With evGW0@r²SCAN, we obtain for CaAgCl3 [P-31m] a calculated E_g of 5.85 eV.
Calculations on RhAl3 [Cmcm] with MS-B86bl (remark: doubtful: it includes the strain energy of another functional's geometry) yield an energy relative to the P63/mmc phase of -16.15 meV atom⁻¹.
Calculations on PbAl2ZrO6 [P-3m1] with DFT (PBEsol) yield an elastic Debye temperature θ_D of 452.7 K.
With SCAN+rVV10, we obtain for TePI [P3m1] a mean atomic volume of 29.6 A^3/atom.
With DFT (r2SCAN), we obtain for Ru3Zr2Si [P-3m1] a compression modulus of 218 GPa.
With hybrid DFT (HSE06), we obtain for magnesium telluride [P3m1] a calculated minimum direct energy gap of 3.299 eV. In the lab, MgTe (F-43m) shows a band gap of 3.6 eV.
Calculations on Bi2Te3-type indium(III) telluride (+4.5% [11-20] uniaxial strain) with HSE06+D3(BJ) yield a calculated E_g of 0.00 eV. When unstrained In2Te3 (high-temperature, sphalerite, F-43m) is measured, the band gap is 1.04 eV (298 K).
Calculations on TiPt3In2 [P4/mmm] with PBEsol+DMFT yield a maximum long-time d-shell magnetic moment in the paramagnetic phase of 0.121 μ_B, an instantaneous d-shell moment (maximum over sites) of 1.543 μ_B and a quasiparticle mass renormalisation of 1.081.